r²SCAN+rVV10 predicts that orthorhombic Rb2Zn3GeP4 in C222 has a volume of 22.5 Å³/atom. LDA gives hexagonal Hf2Ga3C4 in P6_3/mmc a volume of 11.7 Å³/atom. r2SCAN predicts that tetragonal TcGaSi in P4/nmm has a volume of 13.5 Å³/atom. r²SCAN+rVV10 predicts that orthorhombic CuC2N3 in Cmcm has a volume of 12.7 Å³/atom. rev-vdW-DF2 gives trigonal SnTe2 in P-3m1 a volume of 31.3 Å³/atom. r2SCAN gives cubic Pd2AgBi in Fm-3m a volume of 18.3 Å³/atom. r2SCAN predicts that cubic Ti3Zn3C in Fd-3m has a volume of 13.6 Å³/atom. r²SCAN+rVV10 predicts that orthorhombic BaLu2Te4 in Pnma has a volume of 33.9 Å³/atom. As measured, it has a volume of 33.78 Å³/atom (293 K, diffraction). r2SCAN gives hexagonal FeWN2 in P6_3/mmc a volume of 9.8 Å³/atom. r2SCAN predicts that brucite (Mg(OH)2) has a volume of 8.0 Å³/atom. Experimentally, it has a volume of 8.20 Å³/atom (diffraction). HSE06 gives rhombohedral AgTi2(PO4)3 in R-3c (no spin) a volume of 12.9 Å³/atom. r2SCAN gives rhombohedral Mg3Ta4O12F2 in R-3m a volume of 12.7 Å³/atom. HSE06 predicts that cubic Zn26SnO27 in F-43m has a volume of 12.2 Å³/atom. r2SCAN predicts that orthorhombic Zr16Ge16H in Pmm2 (no spin) has a volume of 18.3 Å³/atom. r2SCAN gives tetragonal TaPd8 in I4/mmm a volume of 15.0 Å³/atom. r2SCAN predicts that rhombohedral HfMoC2 in R3m has a volume of 11.4 Å³/atom. r²SCAN+rVV10 predicts that triclinic Ni7PtSi8 in P-1 has a volume of 12.2 Å³/atom. r2SCAN gives orthorhombic ZrCoZn in Cmcm a volume of 15.2 Å³/atom. r2SCAN predicts that Sc2Mo in P4/nmm has a volume of 21.4 Å³/atom. r²SCAN+U predicts that inverse spinel MgFe2O4 in P4_122 has a volume of 10.5 Å³/atom. As measured, MgFe2O4 (P4122) has a volume of 9.98 Å³/atom (diffraction). r2SCAN predicts that cubic RhGe63 in P-43m has a volume of 22.8 Å³/atom. r2SCAN gives paolovite (Pd2Sn) a volume of 16.8 Å³/atom. r2SCAN gives rhombohedral Cs2Mo9Te10 in R-3 a volume of 29.6 Å³/atom. r2SCAN predicts that monoclinic RbAlTi3O8 in Cm has a volume of 11.4 Å³/atom. r²SCAN+U predicts that triclinic Li4MnW3O12 in P1 has a volume of 10.4 Å³/atom. r2SCAN predicts that Ta2Mo in I4/mmm has a volume of 17.1 Å³/atom. r²SCAN+rVV10 gives orthorhombic MgB4 in Pnma a volume of 8.8 Å³/atom. Experiment gives it a volume of 9.04 Å³/atom (diffraction). r2SCAN predicts that rhombohedral Ti2VC2 in R-3m has a volume of 11.4 Å³/atom. r²SCAN+rVV10 gives cubic LaBi in Fm-3m a volume of 36.4 Å³/atom. r²SCAN+rVV10 gives orthorhombic Sc3GeTe2 in Fddd a volume of 23.8 Å³/atom. PBEsol gives Sc4CoGe8 in Pmm2 a volume of 17.2 Å³/atom. HSE06 predicts that Mg2CdSe3 in Cc has a volume of 27.2 Å³/atom.